First-principles data

Compound & Symmetry & System & Method & Cell volume per atom [Å³ per atom] & expt. \\
\hline
ordered Hf0.2Zr0.8N & R-3m & - & PET-OMat-S (machine-learned potential) & 12.0 & - \\
ordered SnS0.5Te0.5 & Pm & -1.5% biaxial strain parallel to (010) & PBEsol & 28.4 & - \\
Ba2LaFeO6 & Fm-3m & - & PBE & 15.1 & - \\
Na2NiO2 & P21/m & - & vdW-DF-cx & 12.3 & Na2NiO2 (Cmc21): volume = 11.84 Å³/atom (diffraction) \\
ordered Ta0.5Nb0.5N & Amm2 & +1% [100] uniaxial strain & r²SCAN & 10.7 & - \\
thorium palladium silicide (ThPd2Si2) & I4/mmm & +1.6% biaxial strain parallel to (001) & r²SCAN & 18.1 & - \\
Ge2Sc2Te5 & P-3m1 & - & rev-vdW-DF2 & 28.5 & - \\
rhombohedral NdOF & R-3m & -4.5% biaxial strain in the (0001) plane & CHGNet 0.3.0 (machine-learned potential) & 14.6 & unstrained NdOF (R-3m): volume = 14.74 Å³/atom (diffraction) \\